Crystal	Symmetry	Method	Formation energy from the elements [eV per atom]	experiment
trigonal ordered Cd$_{0.25}$Zn$_{0.75}$O	P3m1, trigonal	r2SCAN meta-GGA	-1.48	-
rhombohedral Al$_6$Ge$_5$	R$\bar{3}$c, rhombohedral	r2SCAN meta-GGA	0.05	-
tetragonal LiBeAs	P4/nmm, tetragonal	r2SCANh	-0.60	-
tetragonal ThSbSe	P4/nmm, tetragonal	r2SCAN+rVV10	-1.47	-
tetragonal YCu$_2$Si$_2$	P4/nmm, tetragonal	r2SCAN meta-GGA	-0.56	-
fluorite-type CoSi2	Fm-3m	r2SCAN meta-GGA	-0.40	formation enthalpy = -24.6 kcal/mol (298 K)
cubic Pb$_2$YSbO$_6$	Fm$\bar{3}$m, cubic	r2SCAN meta-GGA	-2.01	-
orthorhombic CaCuSn	Imm2, orthorhombic	r2SCAN meta-GGA	-0.50	-
BiTe	P-3m1	r2SCAN+D4	-0.22	formation enthalpy = -34 kJ/mol (298 K, EMF of concentration cells)
trigonal MnFe$_4$Ga	P$\bar{3}$m1, trigonal	r2SCAN meta-GGA	-0.06	-
tetragonal ZrNbN$_2$	P4/mmm, tetragonal	r2SCAN meta-GGA	-1.52	-
orthorhombic Sr$_3$Sn$_5$	Cmcm, orthorhombic	r2SCAN meta-GGA	-0.63	-